Simulation summary

HSE06 hybrid DFT predicts that Ir7Cu [Fm-3m] has a calculated band gap of 0.0 eV.
DFT-LDA gives Cl1 F1 I1 La1 [R3m, No. 160] a calculated band gap of 2.6 eV.
r2SCAN-L gives Ge1 O4 Pt1 [I4_1md, No. 109] a calculated band gap of 1.0 eV.
HSE06 hybrid DFT predicts that As4 Ba1 Cr2 Cu2 Sr1 [C222, No. 21] has a calculated band gap of 0.0 eV.
r2SCAN meta-GGA gives Al3 As2 In1 P1 Sb1 [Pm, No. 6] (constrained to the InGa3As2SbP lattice) a calculated band gap of 1.0 eV.
HSE12s gives Ni1 Ta1 [P4/nmm, No. 129] (constrained to the TaPd lattice) a calculated band gap of 0.0 eV.
HSE06 hybrid DFT predicts that Au1 Fe1 O6 Sr2 [R-3, No. 148] (remark: not the ground state; doubtful) has a calculated band gap of 1.7 eV.
rSCAN predicts that Al2 B2 Ga1 P5 [Cm, No. 8] (uniaxially strained by +4.5% along [010]) has a calculated band gap of 0.9 eV.
DD-PBE0 predicts that O1 Se3 Si2 [C2, No. 5] has a calculated band gap of 3.8 eV.
HSE06 hybrid DFT gives Ga1 Lu1 Ti1 [P4/nmm, No. 129] a calculated band gap of 0.0 eV.
RS-DDH gives Ga5P4Sb [Cm] a calculated band gap of 1.4 eV.
DD-r2SCANH gives GaAlInB2N5 [Cm] (-2.4% biaxial strain in the (001) plane, other dimensions held) a calculated band gap of 3.9 eV.
evGW@r2SCAN gives Na2 O4 P1 Tl1 [Imm2, No. 44] a calculated band gap of 6.1 eV.
DFT (PBEsol) predicts that I1 Li1 [P6_3/mmc, No. 194] has a calculated band gap of 3.8 eV. In experiments on I1 Li1 (NaCl structure, Fm-3m), the band gap is 6.1 eV.
HSE06 hybrid DFT predicts that Mg2Zn2S3O [Cm] has a calculated band gap of 2.6 eV.
HSE06 hybrid DFT gives Fe1 In1 Ir1 Ti1 [F-43m, No. 216] a calculated band gap of 1.1 eV.
HSE06 hybrid DFT gives Na2 O2 Sr1 [P-3m1, No. 164] a calculated band gap of 4.3 eV.
TASK predicts that Al1 As2 In3 P2 [P3m1, No. 156] (uniaxially strained by -4.5% along [1-100]) has a calculated band gap of 1.3 eV.
vdW-DF-cx predicts that Co1 Ta2 [I4/mcm, No. 140] ((110)-plane biaxial strain: -2%) has a calculated band gap of 0.0 eV. When unstrained Co1 Ta2 (C16, I4/mcm) is measured, the band gap is 0 eV (a metal, no gap).
r2SCAN meta-GGA predicts that layered LiMoO2 [R-3m] has a calculated band gap of 0.0 eV.
MS2 predicts that Ir2 Si1 [P-62m, No. 189] (constrained to the Pt2Si lattice) has a calculated band gap of 0.0 eV.
HSE06 hybrid DFT predicts that Ti6GaN [R-3] has a calculated band gap of 0.0 eV.
LAK predicts that BeGeN2 [I-42d] (-0.8% biaxial strain in the (100) plane) has a calculated band gap of 4.2 eV. In the lab, unstrained BeGeN2 (Pmc21) shows a band gap of 4.9 eV (powder, diffuse reflectance).
HSE12s+SOC gives Ca1 Ge2 Pd1 Pt1 [I-4m2, No. 119] a calculated band gap of 0.0 eV.
vdW-DF gives Co1 Fe2 Ni3 [P2/m, No. 10] a calculated band gap of 0.0 eV.
r2SCAN+D4 predicts that Br2 Cl1 K3 [P-3m1, No. 164] (external pressure of 2 GPa) has a calculated band gap of 5.5 eV.
HSE06 hybrid DFT gives Li3 P1 Se4 [Pmn2_1, No. 31] a calculated band gap of 2.9 eV.
WC gives Nb2 O6 Pb1 [C2/m, No. 12] ((001)-plane biaxial strain: +3%) a calculated band gap of 2.5 eV.
DFT (PBEsol) predicts that Al1 Ga3 P2 Sb2 [Cmm2, No. 35] (uniaxially strained by +3% along [001]) has a calculated band gap of 0.2 eV.
HSE06 hybrid DFT gives Al3 As3 Ga1 P1 [Cm, No. 8] (-1.5% (010) biaxial strain, out-of-plane dimension fixed) a calculated band gap of 2.0 eV.
r2SCAN meta-GGA gives Al3 As6 Ga4 P1 [R3m, No. 160] (constrained to the In4Al3PAs6 lattice) a calculated band gap of 0.5 eV.
HSE06 hybrid DFT gives Be1 Bi4 Cd1 Ge2 [I-4, No. 82] (constrained to the BeCdSn2Bi4 lattice) a calculated band gap of 0.0 eV.